Calculated properties

We ran DFT (PBEsol) on trigonal LiSbS₂ (space group No. 164) and found that its lattice constant a is 3.805 Å, its lattice constant c is 6.403 Å, its density is 3.988 g/cm³, its mean distance to the nearest neighbour is 2.704 Å and its shortest distance from Li to another atom is 2.690 Å.
When a 2D sheet of Hf₂Te₃Se is calculated with DFT (PBE), the lattice constant a is 3.924 Å, the lattice constant b is 6.791 Å, the mean distance to the nearest neighbour is 2.789 Å and the height between the outermost atoms is 3.608 Å.
We ran PBE+U on monoclinic NiMn₂NbO₈ (space group No. 15) and found that its lattice constant a is 20.78 Å, its lattice constant b is 4.604 Å, its lattice constant c is 5.402 Å and its β of the conventional cell is 102.8 °.
We ran DFT (PBE) on WMoCo6 (space group P-6m2) (+3% uniaxial strain along [11-20]) and found that its lattice constant a is 5.105 Å, its lattice constant c is 4.062 Å, its density is 11.26 g/cm³, its mean distance to the nearest neighbour is 2.497 Å, its shortest distance from Co to its first shell of neighbours is 2.479 Å and its longest distance from Co to its first shell of neighbours is 2.720 Å.
We ran DFT (PBEsol) on trigonal InAl₂N₃ (space group No. 156) (uniaxially strained by -2% along [11̄00]) and found that its lattice constant a is 3.201 Å, its lattice constant c is 15.95 Å, its density is 4.883 g/cm³, its mean distance to the nearest neighbour is 1.935 Å, its shortest distance from Al to its first shell of neighbours is 1.872 Å and its longest distance from Al to its first shell of neighbours is 1.951 Å.
We ran PBE+U on tetragonal Rb₂V₄O₉ (space group No. 84) and found that its lattice constant a is 5.789 Å and its lattice constant c is 15.21 Å.
When monoclinic Ga₆PNAs₃Sb (space group No. 8) ((010) plane strained biaxially by +0.5%) is calculated with DFT (PBE), the lattice constant a is 17.21 Å, the lattice constant b is 3.943 Å, the lattice constant c is 7.978 Å, the density is 5.105 g/cm³, the mean distance to the nearest neighbour is 2.331 Å and the shortest distance from As to its first shell of neighbours is 2.424 Å.
When tetragonal AgPb₄O₄Cl (space group No. 85) is calculated with rev-vdW-DF2, the lattice constant a is 8.252 Å, the lattice constant c is 6.301 Å, the density is 8.019 g/cm³, the mean distance to the nearest neighbour is 2.296 Å, the shortest distance from Pb to its first shell of neighbours is 2.242 Å and the longest distance from Pb to its first shell of neighbours is 2.290 Å. Experiment gives AgPb4O4Cl (P4/n) a = 8.197, c = 6.257 Å (diffraction).
We ran DFT (PBE) on ScInN2 (space group R-3m) (+0.5% biaxial strain in the (0001) plane) and found that its lattice constant a is 3.288 Å, its lattice constant c is 31.71 Å, its density is 6.301 g/cm³, its mean distance to the nearest neighbour is 2.299 Å, its shortest distance from Sc to its first shell of neighbours is 2.267 Å and its longest distance from Sc to its first shell of neighbours is 2.298 Å.
When hexagonal Nb₃AlC₂ (space group No. 194) ((0001) plane strained biaxially by +2%) is calculated with DFT (r2SCAN), the lattice constant a is 3.178 Å, the lattice constant c is 18.91 Å, the density is 6.619 g/cm³, the mean distance to the nearest neighbour is 2.318 Å, the shortest distance from C to its first shell of neighbours is 2.194 Å and the longest distance from C to its first shell of neighbours is 2.256 Å.
When orthorhombic LaNiGa₂ (space group No. 65) (pressurized to 3 GPa) is calculated with DFT (r2SCAN), the lattice constant a is 4.186 Å, the lattice constant b is 17.43 Å, the lattice constant c is 4.188 Å, the density is 7.326 g/cm³, the mean distance to the nearest neighbour is 2.607 Å and the shortest distance from La to its first shell of neighbours is 3.191 Å.
When monoclinic Ga₃AlO₆ (space group No. 8) (uniaxially strained by +1.2% along [100]) is calculated with DFT (PBEsol), the lattice constant a is 12.29 Å, the lattice constant b is 2.997 Å, the lattice constant c is 5.751 Å, the density is 5.364 g/cm³, the mean distance to the nearest neighbour is 1.860 Å and the shortest distance from Ga to its first shell of neighbours is 1.834 Å.
When orthorhombic RbLaMnO₃ (space group No. 44) (pressurized to 2 GPa) is calculated with DFT (PBEsol), the lattice constant a is 3.713 Å, the lattice constant b is 3.863 Å, the lattice constant c is 12.35 Å, the density is 6.134 g/cm³, the mean distance to the nearest neighbour is 2.094 Å and the mean distance from the Mn site to its 4 nearest neighbours is 1.927 Å.
When orthorhombic WRuCuAl (space group No. 47) (pressurized to 2.5 GPa) is calculated with DFT (r2SCAN), the lattice constant a is 2.961 Å, the lattice constant b is 4.301 Å, the lattice constant c is 4.335 Å, the density is 11.29 g/cm³, the mean distance to the nearest neighbour is 2.611 Å and the shortest distance from Al to its first shell of neighbours is 2.611 Å.
We ran DFT (PBE) on monoclinic Pt₂GeSi (space group No. 11) ((010) plane strained biaxially by +1.5%) and found that its lattice constant a is 5.819 Å, its lattice constant b is 3.615 Å, its lattice constant c is 6.225 Å, its density is 12.45 g/cm³, its mean distance to the nearest neighbour is 2.467 Å and its shortest distance from Pt to its first shell of neighbours is 2.426 Å.
When a 2D sheet of BiTaSe₄ (+0.5% in-plane uniaxial strain perpendicular to the shortest lattice vector) is calculated with DFT (PBE), the lattice constant a is 3.632 Å, the lattice constant b is 6.905 Å, the mean distance to the nearest neighbour is 2.640 Å, the height between the outermost atoms is 3.464 Å, the shortest distance from Ta to its first shell of neighbours is 2.508 Å and the longest distance from Ta to its first shell of neighbours is 2.675 Å.